Computed values

compound	symmetry	system	measured	method	remark	result
hexagonal La2O3	P-3m1	-	highest zone-centre phonon = 408 cm⁻¹ (single crystal, Raman spectroscopy)	r2SCANh	without LO-TO splitting	highest phonon wavenumber at q = 0 (without LO–TO splitting) 448 1/cm
FeNiSb	F-43m	-	saturation moment per atom = 0.787 μB (C1_b half-Heusler)	DFT (r2SCAN)	-	maximum magnetic moment on an individual atom 3.31 μB; magnetisation μ0M 0.00 T; absolute DOS spin polarization at EF 0.00 %; energy by which FM order is favored over the best competing order -108 meV per magnetic atom
Cr2O(PO4)	Pnma	-	-	r2SCAN+U	-	shear modulus G 78 GPa; Young's modulus 201 GPa
tetragonal Li2CaGeO4	I-42m	-	-	hybrid DFT (HSE06)	-	theoretical smallest direct gap 6.29 eV
Y5SiTe4	I4/m	-	-	r2SCAN, intrinsic part, bands filled at 300 K	-	SHC for spin along the spin-current direction (r2SCAN) 25 ħ/e S/cm; spin Hall conductivity (r2SCAN) -37 ħ/e S/cm
AgRhS2	P21/m	-	-	DFT (r2SCAN)	-	shear modulus G 25 GPa; Young's modulus 70 GPa
triclinic Ni7PtSi8	P-1	-	-	DFT (r2SCAN)	-	density 6.99 g/cm3; decomposition energy (negative if stable) 6 meV per atom; cohesive energy per atom 5.22 eV per atom; DOS at the Fermi level 0.27 per eV per atom
orthorhombic ZnIn2GeN4	Pmn21	temperature: 900, bands: hse06, carriers: electrons, doping: 19	-	AMSET without the carriers' screening of phonons (r2SCAN's bands fitted to HSE06's, with spin-orbit coupling)	-	AMSET thermopower at n = 10¹⁹ cm⁻³ and T = 900 K -195 uV/K; AMSET-calculated power factor (PF) at 900 K, maximised over electron concentration 5.1 μW/(cm K²); peak n-type thermoelectric power factor S²σ at 900 K along the most favorable axis, from AMSET 5.3 μW/(cm K²); ratio of the maximum n-type power factor along the best axis to the worst-axis power factor at the same carrier concentration (AMSET, 900 K) 1.0; zT_max (n-type, 900 K, assumed κ_lat) 0.35